Relaxed structures from a DFT study of interstitial W in MoSe2 (P63/mmc)

They can include metastable forms and reference structures, such as a clean host or a free molecule. Learned potentials proposed many of the starting structures, and made any amorphous part.

A periodic cell (Mo18Se36W, net moment 2 μB), relaxed in DD-RSH-CAM with forces of up to 0.28 eV/Å left:
55
Lattice="9.916 0 0 4.958 8.5875 0 0 0 13.0926" pbc="T T T"
Se 1.661 0.947 1.538
Se 8.247 0.939 1.556
Se 4.969 0.952 1.573
Se 3.317 3.812 1.576
Se 6.627 3.817 1.595
Se 9.921 3.833 1.568
Se 4.944 6.656 1.558
Se 8.288 6.661 1.569
Se 11.583 6.677 1.591
Mo 3.306 1.895 3.197
Mo 6.614 1.898 3.212
Mo 9.887 1.911 3.16
Mo 4.959 4.761 3.215
Mo 8.278 4.768 3.223
Mo 11.575 4.759 3.215
Mo 6.607 7.587 3.16
Mo 9.919 7.628 3.214
Mo 13.231 7.628 3.215
Se 1.593 0.905 4.71
Se 4.967 0.951 4.842
Se 8.277 0.957 4.843
Se 3.313 3.809 4.844
Se 9.93 3.799 4.847
Se 4.973 6.673 4.846
Se 8.265 6.683 4.847
Se 6.625 3.815 4.855
Se 11.583 6.678 4.852
Se 2.625 1.544 7.278
Se 6.627 1.883 8.233
Se 4.986 4.71 8.219
Se 9.82 1.872 8.268
Se 8.302 4.741 8.269
Se 11.57 4.758 8.32
Se 6.594 7.504 8.261
Se 9.962 7.553 8.311
Se 13.154 7.539 8.373
W 4.158 2.326 8.76
Mo 1.679 0.92 9.786
Mo 6.663 3.806 9.907
Mo 9.935 3.766 9.924
Mo 8.279 6.647 9.921
Mo 8.267 0.912 9.971
Mo 4.985 6.624 9.957
Mo 11.474 6.565 10.031
Mo 5.299 0.638 10.141
Mo 3.278 4.168 10.126
Se 3.429 1.915 11.318
Se 10 1.825 11.517
Se 6.63 7.667 11.512
Se 8.274 4.726 11.558
Se 13.222 7.567 11.586
Se 6.747 1.922 11.672
Se 11.428 4.718 11.736
Se 5.089 4.811 11.667
Se 9.851 7.431 11.748

A periodic cell (Mo18Se36W, charge +1, net moment 3 μB), relaxed in DD-RSH-CAM:
{"group": "P-1", "cell": {"a": 9.916, "b": 9.916, "c": 13.093, "alpha": 90.0, "beta": 90.0, "gamma": 120.0}, "sites": [["Mo", "2i", 0.1098, 0.2237, 0.7446], ["Mo", "2i", 0.1117, 0.5561, 0.7456], ["Mo", "2i", 0.1148, 0.8862, 0.7399], ["Mo", "2i", 0.2236, 0.4451, 0.253], ["Mo", "2i", 0.224, 0.1095, 0.2559], ["Mo", "2i", 0.2244, 0.776, 0.2568], ["Mo", "2i", 0.444, 0.888, 0.7456], ["Mo", "2i", 0.4451, 0.5555, 0.7467], ["Mo", "2i", 0.4458, 0.2239, 0.747], ["Se", "2i", 0.1057, 0.2177, 0.1331], ["Se", "2i", 0.1122, 0.5568, 0.1296], ["Se", "2i", 0.1122, 0.5542, 0.3797], ["Se", "2i", 0.1126, 0.8879, 0.3809], ["Se", "2i", 0.1132, 0.224, 0.3802], ["Se", "2i", 0.1143, 0.8879, 0.1294], ["Se", "2i", 0.2167, 0.1042, 0.8672], ["Se", "2i", 0.2214, 0.4437, 0.8709], ["Se", "2i", 0.2219, 0.777, 0.8701], ["Se", "2i", 0.2227, 0.4446, 0.6206], ["Se", "2i", 0.2235, 0.1131, 0.6199], ["Se", "2i", 0.2246, 0.7744, 0.6177], ["Se", "2i", 0.4445, 0.5563, 0.3786], ["Se", "2i", 0.4445, 0.2224, 0.1289], ["Se", "2i", 0.4449, 0.8896, 0.129], ["Se", "2i", 0.4449, 0.556, 0.1278], ["Se", "2i", 0.4456, 0.2237, 0.3795], ["Se", "2i", 0.4469, 0.8892, 0.3797], ["W", "1a", 0, 0, 0]]}

A periodic cell (Mo18Se36W, charge +2, net moment 4 μB), relaxed in HSE06:
{"group": "P-1", "cell": {"a": 9.916, "b": 9.916, "c": 13.093, "alpha": 90.0, "beta": 90.0, "gamma": 120.0}, "sites": [["Mo", "2i", 0.1109, 0.8871, 0.7443], ["Mo", "2i", 0.1109, 0.5558, 0.7455], ["Mo", "2i", 0.1118, 0.2248, 0.7443], ["Mo", "2i", 0.2233, 0.7763, 0.254], ["Mo", "2i", 0.2238, 0.4471, 0.2561], ["Mo", "2i", 0.2239, 0.1125, 0.2557], ["Mo", "2i", 0.4446, 0.5558, 0.7457], ["Mo", "2i", 0.4449, 0.8902, 0.7462], ["Mo", "2i", 0.447, 0.2239, 0.7467], ["Se", "2i", 0.1119, 0.5552, 0.1297], ["Se", "2i", 0.112, 0.557, 0.3801], ["Se", "2i", 0.1122, 0.8886, 0.3794], ["Se", "2i", 0.1123, 0.2239, 0.3803], ["Se", "2i", 0.1125, 0.8895, 0.1312], ["Se", "2i", 0.1138, 0.2264, 0.1308], ["Se", "2i", 0.2213, 0.1102, 0.8682], ["Se", "2i", 0.2218, 0.777, 0.8706], ["Se", "2i", 0.2222, 0.4453, 0.8704], ["Se", "2i", 0.2225, 0.4453, 0.6201], ["Se", "2i", 0.2228, 0.7775, 0.6203], ["Se", "2i", 0.2233, 0.1116, 0.6211], ["Se", "2i", 0.4438, 0.5548, 0.1292], ["Se", "2i", 0.4443, 0.8877, 0.379], ["Se", "2i", 0.4446, 0.889, 0.1281], ["Se", "2i", 0.4453, 0.2228, 0.1293], ["Se", "2i", 0.4457, 0.2225, 0.3794], ["Se", "2i", 0.4458, 0.5571, 0.3799], ["W", "1a", 0, 0, 0]]}

A periodic cell (Mo18Se36W, charge -2), relaxed in HSE06 with forces of up to 0.22 eV/Å left:
55
Lattice="9.916 0 0 4.958 8.5875 0 0 0 13.0926" pbc="T T T"
Se 1.658 0.946 1.508
Se 4.975 0.948 1.537
Se 8.257 0.933 1.521
Se 3.316 3.815 1.539
Se 9.918 3.831 1.544
Se 4.947 6.663 1.525
Se 8.283 6.662 1.548
Se 6.631 3.82 1.554
Se 11.587 6.676 1.562
Mo 9.889 1.907 3.133
Mo 6.604 7.593 3.136
Mo 3.307 1.895 3.157
Mo 6.629 1.901 3.169
Mo 4.966 4.767 3.174
Mo 8.277 4.768 3.195
Mo 11.578 4.764 3.184
Mo 9.925 7.625 3.183
Mo 13.233 7.628 3.189
Se 1.586 0.908 4.694
Se 4.984 0.954 4.789
Se 8.278 0.957 4.818
Se 3.323 3.817 4.798
Se 6.623 3.813 4.825
Se 9.93 3.797 4.821
Se 4.973 6.671 4.82
Se 8.261 6.686 4.824
Se 11.583 6.677 4.828
Se 3.007 1.693 6.96
Se 6.586 1.845 8.303
Se 9.96 1.847 8.321
Se 4.935 4.707 8.303
Se 8.295 4.735 8.315
Se 11.545 4.744 8.337
Se 9.933 7.533 8.332
Se 6.63 7.62 8.32
Se 13.146 7.537 8.391
W 4.033 2.27 8.876
Mo 6.645 3.79 9.92
Mo 8.268 0.917 9.963
Mo 1.744 0.952 9.951
Mo 9.941 3.763 9.97
Mo 4.978 6.629 9.962
Mo 8.279 6.647 9.97
Mo 11.441 6.547 10.055
Mo 5.21 0.597 10.159
Mo 3.181 4.131 10.165
Se 3.463 1.94 11.477
Se 9.96 1.821 11.571
Se 6.725 1.904 11.645
Se 8.246 4.708 11.574
Se 5.064 4.802 11.65
Se 6.609 7.638 11.571
Se 13.207 7.571 11.576
Se 11.392 4.732 11.79
Se 9.848 7.411 11.789

A periodic cell (Mo18Se36W, charge -2), relaxed in DD-RSH-CAM with forces of up to 0.13 eV/Å left:
55
Lattice="9.916 0 0 4.958 8.5875 0 0 0 13.0926" pbc="T T T"
Se 1.659 0.947 1.542
Se 4.966 0.949 1.573
Se 8.252 0.936 1.554
Se 3.315 3.809 1.578
Se 6.626 3.816 1.592
Se 9.92 3.831 1.571
Se 4.949 6.658 1.558
Se 8.283 6.662 1.575
Se 11.582 6.674 1.593
Mo 3.304 1.893 3.206
Mo 6.616 1.895 3.212
Mo 9.89 1.909 3.169
Mo 4.958 4.761 3.217
Mo 8.278 4.766 3.227
Mo 11.575 4.757 3.222
Mo 6.605 7.593 3.172
Mo 9.919 7.628 3.22
Mo 13.232 7.626 3.218
Se 1.592 0.914 4.738
Se 4.968 0.953 4.849
Se 8.277 0.953 4.851
Se 3.316 3.805 4.855
Se 6.622 3.811 4.859
Se 9.929 3.797 4.855
Se 4.971 6.672 4.853
Se 8.263 6.684 4.857
Se 11.582 6.677 4.859
Se 2.721 1.509 7.288
Se 6.621 1.884 8.228
Se 4.988 4.716 8.233
Se 9.824 1.878 8.283
Se 8.305 4.742 8.259
Se 11.55 4.762 8.302
Se 6.585 7.489 8.283
Se 9.951 7.529 8.296
Se 13.152 7.538 8.355
W 4.181 2.361 8.848
Mo 1.752 0.959 9.725
Mo 6.687 3.809 9.906
Mo 9.927 3.803 9.923
Mo 8.306 6.621 9.922
Mo 8.235 0.906 9.95
Mo 4.954 6.603 9.954
Mo 11.471 6.566 10.032
Mo 5.268 0.603 10.109
Mo 3.21 4.184 10.121
Se 3.448 1.932 11.314
Se 10.013 1.817 11.463
Se 6.631 7.685 11.467
Se 6.733 1.919 11.644
Se 8.269 4.724 11.569
Se 5.084 4.797 11.647
Se 13.221 7.579 11.583
Se 11.403 4.731 11.756
Se 9.853 7.43 11.754

A periodic cell (Mo18Se36W), relaxed in DD-RSH-CAM with forces of up to 0.16 eV/Å left:
55
Lattice="9.916 0 0 4.958 8.5875 0 0 0 13.0926" pbc="T T T"
Se 7.666 1.347 0.764
Se 1.654 0.974 1.685
Se 4.866 0.978 1.708
Se 6.582 3.961 1.709
Se 4.974 6.744 1.689
Se 8.311 6.699 1.711
Se 3.239 3.91 1.805
Se 9.957 3.907 1.76
Se 11.576 6.715 1.768
W 9.125 0.52 2.329
Mo 6.626 1.944 3.186
Mo 3.29 1.953 3.382
Mo 4.963 4.836 3.393
Mo 8.264 4.808 3.373
Mo 6.682 7.626 3.356
Mo 9.92 7.669 3.378
Mo 11.488 4.888 3.468
Mo 10.24 2.259 3.589
Mo 13.148 7.263 3.61
Se 8.391 0.953 4.704
Se 5.044 1.048 4.929
Se 6.616 3.768 4.943
Se 3.305 3.873 5.021
Se 8.274 6.711 5.008
Se 1.804 0.933 5.092
Se 5.109 6.623 5.105
Se 9.855 4.024 5.215
Se 11.409 6.728 5.218
Se 3.292 1.922 8.11
Se 6.617 1.913 8.095
Se 9.921 1.913 8.123
Se 4.948 4.79 8.113
Se 8.28 4.787 8.123
Se 11.583 4.777 8.142
Se 6.622 7.637 8.142
Se 9.916 7.623 8.125
Se 13.23 7.642 8.127
Mo 4.942 0.956 9.719
Mo 6.614 3.853 9.721
Mo 1.668 0.966 9.761
Mo 8.273 0.969 9.753
Mo 3.325 3.822 9.766
Mo 9.93 3.824 9.764
Mo 4.968 6.688 9.763
Mo 8.281 6.683 9.771
Mo 11.585 6.696 9.765
Se 6.55 1.948 11.283
Se 3.315 1.906 11.398
Se 9.926 1.914 11.392
Se 4.969 4.778 11.396
Se 8.263 4.765 11.398
Se 11.579 4.776 11.402
Se 6.62 7.637 11.404
Se 9.924 7.647 11.398
Se 13.228 7.643 11.397

A periodic cell (Mo18Se36W), relaxed in r2SCAN+rVV10 with forces of up to 0.17 eV/Å left:
55
Lattice="9.916 0 0 4.958 8.5875 0 0 0 13.0926" pbc="T T T"
Se 7.683 1.334 0.745
Se 1.652 0.981 1.656
Se 4.87 0.981 1.683
Se 9.953 3.909 1.732
Se 6.58 3.958 1.685
Se 4.969 6.743 1.658
Se 8.304 6.704 1.684
Se 11.575 6.716 1.739
Se 3.248 3.904 1.771
W 9.13 0.517 2.335
Mo 6.636 1.94 3.187
Mo 6.678 7.632 3.35
Mo 3.296 1.955 3.379
Mo 4.963 4.835 3.391
Mo 8.265 4.813 3.367
Mo 9.921 7.669 3.372
Mo 11.496 4.884 3.461
Mo 10.241 2.271 3.587
Mo 13.14 7.258 3.607
Se 8.394 0.952 4.732
Se 5.045 1.043 4.945
Se 6.619 3.769 4.96
Se 3.309 3.87 5.043
Se 8.267 6.717 5.023
Se 1.797 0.942 5.106
Se 5.1 6.627 5.12
Se 9.856 4.025 5.23
Se 11.412 6.725 5.234
Se 3.294 1.923 8.092
Se 6.618 1.912 8.076
Se 9.922 1.913 8.107
Se 4.948 4.788 8.096
Se 8.278 4.788 8.11
Se 11.583 4.776 8.128
Se 6.622 7.637 8.127
Se 9.913 7.623 8.11
Se 13.229 7.641 8.11
Mo 4.938 0.954 9.721
Mo 6.613 3.854 9.724
Mo 1.667 0.965 9.764
Mo 8.272 0.968 9.754
Mo 3.323 3.821 9.772
Mo 9.929 3.825 9.769
Mo 4.968 6.686 9.767
Mo 8.278 6.683 9.779
Mo 11.582 6.694 9.77
Se 6.547 1.948 11.298
Se 3.314 1.906 11.424
Se 9.927 1.913 11.414
Se 4.968 4.778 11.422
Se 8.263 4.763 11.426
Se 11.579 4.776 11.43
Se 6.618 7.637 11.431
Se 9.925 7.647 11.426
Se 13.229 7.641 11.418
